Calculated properties

Q: What does AM05 give for MgCd2Zn3O6 (C2)?
A: The theoretical energy gap is 0.56 eV.

Task: estimate the PBE0 result for HfTiGe2O8 (Pm, monoclinic).
Answer: theoretical energy gap 6.00 eV

Q: What does HSE06@PBE give for Ge5SiAsP5 (Cm)?
A: The theoretical energy gap is 0.73 eV.

Q: What does DFT (PBEsol) give for the (110) surface of altaite (lead telluride) (t_film = 9.1 Å)?
A: The theoretical energy gap is 0.82 eV.
In the lab, bulk PbTe (rock salt, Fm-3m) shows a band gap of 0.19 eV (4 K, earlier experiment).

Q: What does HSE06 hybrid DFT give for the silicon-I (110) surface (film thickness: 7.7 Å, termination: H)?
A: The theoretical energy gap is 1.89 eV.
When bulk Si (cubic, Fd-3m) is measured, the band gap is 1.11 eV.

Task: estimate the HSE06 hybrid DFT result for the wolframite-type manganese tungstate (001) surface (t_film = 10.0 Å).
Answer: theoretical energy gap 2.66 eV

Q: What does r2SCAN+rVV10 give for the (010) surface of FeAsS (P21/c) (8.4 Å film) (remark: doubtful)?
A: The theoretical energy gap is 0.00 eV.
Experimentally, bulk FeAsS (P21/c) has a band gap of 0.78 eV.

Task: estimate the DFT (PBEsol) result for CuCrF4 (Cmmm, orthorhombic).
Answer: theoretical energy gap 0.00 eV